formula; symmetry; system; method; remark; result; observed
WFeCo4Al2; R-3m, No. 166; -; r²SCAN; -; magnetic moment 1.00 μB per atom; -
Sr2Mg2SiGe; Pmma, No. 51; -; PBEsol; -; average volume per atom 25.4 Å^3/atom; -
Ca2C; Fm-3m, No. 225; -; vdW-DF-cx; -; "modulus of rigidity (Hill average) 29.93 GPa; isotropic Young's modulus in the Voigt–Reuss–Hill (VRH) scheme 76.54 GPa; second-order elastic constant C11 153.4 GPa; second-order elastic constant C12 9.80 GPa; second-order elastic constant C44 15.10 GPa"; -
Cs2GeClBr3; Immm, No. 71; -3% biaxial strain in the (001) plane, other dimensions held; SCAN; -; direction-averaged hole mass mh (harmonic mean) 0.147 m_0; -
Sc4O3; I4/mmm, No. 139; -; MACE-MPA-0 (machine-learned potential); -; B0 162 GPa; -
LaGeTaO6; P42nm, No. 102; -; OFR2; -; direction-averaged hole mass mh (harmonic mean) 4.285 m_0; -
InAl4PSb4; R3m, No. 160; -; LDA; doubtful: it includes the strain energy of another functional's geometry; formation energy from the elements -0.17 eV per atom; -
A15 Ta3Sn; -; at 8 GPa; PBEsol; -; calculated electronic band gap 0.00 eV; Ta3Sn (A15, Pm-3n) at ambient pressure: band gap = 0 eV (a metal, no gap)
Cs2PbTe2; Ibam, No. 72; -1.2% biaxial strain in the (001) plane; PBEsol; -; "strain energy per atom 1.286 meV atom⁻¹; mean in-plane stress σ∥ (positive = tensile) -0.349 GPa"; -
W3VS3Se5; P3m1, No. 156; -; rev-vdW-DF2; -; formation energy from the elements -0.72 eV per atom; -
Sn; Pm-3m; -; LDA; -; average volume per atom 27.0 Å^3/atom; Sn (I41/amd): volume = 27.05 Å³/atom (diffraction)
NiCo5Ge3; P63/mcm, No. 193; at 2 GPa; PBEsol; -; average volume per atom 11.1 Å^3/atom; -
Zn3Mg3Se2Te4; Cm; on the lattice of Cd3Mg3Se2Te4; PBEsol; -; electron effective mass m* 0.11 m_0; -
Pt4Ni; I4/mmm; -; LDA; -; formation energy from the elements -0.03 eV per atom; -
NiCo6Ge; P-6m2, No. 187; -; HSE06; -; calculated electronic band gap 0.00 eV; -
zinc-blende SnGe; -; -; PBEsol; -; "D(E) averaged from about 0.2 eV below to about 0.2 eV above EF 0.043 states/eV per atom; modulus of rigidity (Hill average) 31.15 GPa; isotropic Young's modulus in the Voigt–Reuss–Hill (VRH) scheme 78.20 GPa; second-order elastic constant C11 83.06 GPa; second-order elastic constant C12 38.32 GPa; second-order elastic constant C44 38.89 GPa"; -